| formula | space group | system | theory | calculated E_g (direct) [eV] | experiment |
|---|---|---|---|---|---|
| AlBNAs | No. 160 | - | PBEsol | 0.554 | - |
| AgLaO2 | No. 166 | in the KLaO2 lattice | LDA | 1.991 | - |
| Sc2MgO4 | R3m | at 10 GPa | PBEsol | 3.264 | - |
| CsSr2AsI2 | No. 187 | - | HSE06@PBE | 1.279 | - |
| SnSb2Te4 | - | 2D slab, strained +0.75% along both in-plane axes | HSE06@PBE | 1.005 | - |
| GeSnO2 | No. 99 | - | SCAN | 2.202 | - |
| B20 RuGe | No. 198 | at a pressure of 8 GPa | LDA | 0.270 | RuGe (B20 cubic, P213) at ambient pressure: band gap 0.15 eV (ceramic, electrical resistivity) |
| HfTiNi2Sn2 | No. 31 | - | PBE | 0.418 | - |